* ZrTi2TaSi8 in C222: r2SCAN meta-GGA DOS within ~0.4 eV of E<sub>F</sub> 0.266 states/eV per atom
* AuAgCd2 in Pmm2: MACE-MPA-0 (machine-learned potential) bulk modulus K 72 GPa
* monoclinic SnSi<sub>2</sub>O<sub>6</sub> in No. 15, -1% biaxial strain parallel to (100): DFT (PBEsol) (remark: without LO-TO splitting) highest-frequency Γ mode without LO–TO splitting 1111 cm^-1
* rhombohedral InSb in No. 166: DFT (PBEsol) (remark: doubtful: the k-mesh, or the interpolation on it, may be too coarse) density 7.511 g cm⁻³, mean nearest-neighbour (NN) spacing 3.298 angstrom, lattice parameter a 3.298 angstrom, unit-cell parameter c 16.66 angstrom, average In-site bond length (12 nearest neighbors) 3.332 angstrom; vs experimental value: InSb (zincblende, F-43m): density 5.8 g/cm³ (300 K)
* monoclinic ordered Al<sub>0.625</sub>In<sub>0.125</sub>Ga<sub>0.25</sub>P<sub>0.25</sub>As<sub>0.75</sub> in No. 6: PBE+D4 hole eff. mass (directional harmonic avg.) 0.316 m0
* rhombohedral Mo<sub>3</sub>Fe<sub>3</sub>Al<sub>2</sub> in No. 166, same cell size and shape as Mo<sub>3</sub>Fe<sub>3</sub>Ga<sub>2</sub>: DFT (PBEsol) net spin moment 0.22 Bohr magnetons per atom
* trigonal AlGa<sub>5</sub>N<sub>6</sub> in No. 157: DFT (PBE) E<sub>f</sub> -0.62 eV/atom
* rhombohedral GeBiSbTe4 in R-3m, no. 166: r²SCAN+rVV10 lattice parameter a 4.292 angstrom, unit-cell parameter c 83.68 angstrom, density 6.819 g cm⁻³, mean nearest-neighbour (NN) spacing 3.004 angstrom, min. Te–1NN distance 2.984 angstrom, maximum first-shell bond length around tellurium 3.254 angstrom
* ordered GaSe<sub>0.5</sub>S<sub>0.5</sub>, isolated sheet, +1% in-plane biaxial strain: RPBE calculated smallest valence-to-conduction band gap at the same k-point 1.814 eV
* K2NiF4-type Ca2SiO4 in I4/mmm: MACE-MPA-0 (machine-learned potential) E<sub>f</sub> -3.03 eV/atom; vs experimental value: Ca2SiO4 (β (larnite), P21/c): formation enthalpy -2255 kJ/mol (298.15 K)
* trigonal Ba<sub>2</sub>CaSn<sub>3</sub>O<sub>9</sub> in No. 164: r2SCAN meta-GGA density 6.576 g cm⁻³, mean nearest-neighbour (NN) spacing 2.208 angstrom, lattice parameter a 5.795 angstrom, unit-cell parameter c 7.075 angstrom, average Sn-site bond length (6 nearest neighbors) 2.047 angstrom
* tetragonal FeCoNiAl in No. 99, applied [100]–[001] shear of +1.5%: DFT (PBEsol) net spin moment 1.09 Bohr magnetons per atom
* monoclinic ordered GeS<sub>0.25</sub>Se<sub>1.75</sub> in No. 5: r²SCAN+D3(BJ) CBM effective mass 1.15 m0
* rhombohedral C<sub>3</sub>Si in No. 160: PET-MAD-S 1.6 (machine-learned potential) E<sub>f</sub> 0.39 eV/atom
* rhombohedral BaAl<sub>2</sub>TiO<sub>6</sub> in No. 155: PW91 calculated band gap 1.55 eV
* monoclinic WRuS<sub>4</sub> in No. 14, under 5 GPa: PET-OMat-S (machine-learned potential) V/N 15.6 Å3/atom
* cubic Ba<sub>2</sub>NiCdC<sub>6</sub> in No. 225: DFT (PBEsol) (remark: doubtful) DOS within ~0.2 eV of E<sub>F</sub> 0.881 states/eV per atom, largest on-site spin moment 0.398 Bohr magnetons
* willemite-II Si<sub>3</sub>N<sub>4</sub>: DFT (PBE) density 3.412 g cm⁻³, mean nearest-neighbour (NN) spacing 1.756 angstrom, lattice parameter a 6.488 angstrom, average Si-site bond length (4 nearest neighbors) 1.756 angstrom; vs experimental value: Si3N4 (β, P63/m): density 3200 kg/m³
* rutile VO<sub>2</sub>: SevenNet-l3i5 (machine-learned potential) (remark: doubtful: it relaxed to a cell whose proportions differ from the given one's by over 8%) V/N 10.3 Å3/atom; vs experimental value: volume 9.77 Å³/atom (diffraction)
* MnP-type PtGe in Pnma, +3.6% shear strain between [001] and [100]: DFT (PBE) mean nearest-neighbour (NN) spacing 2.508 angstrom, min. Pt–1NN distance 2.478 angstrom, maximum first-shell bond length around platinum 3.042 angstrom
* L21 MnNi<sub>2</sub>Ge, -1.5% [001] uniaxial strain: DFT (PBE) net spin moment 0.95 Bohr magnetons per atom
* tetragonal NaBiSn<sub>2</sub>O<sub>6</sub> in No. 99, under 1.5 GPa: r2SCAN meta-GGA volumetric strain -1.000 %
* L12 LaPd3 in Pm-3m: revPBE V/N 19.4 Å3/atom; vs experimental value: volume 18.98 Å³/atom (diffraction)
* trigonal ordered MgSe<sub>0.25</sub>Te<sub>0.75</sub> in No. 156: r2SCAN meta-GGA calculated band gap 2.76 eV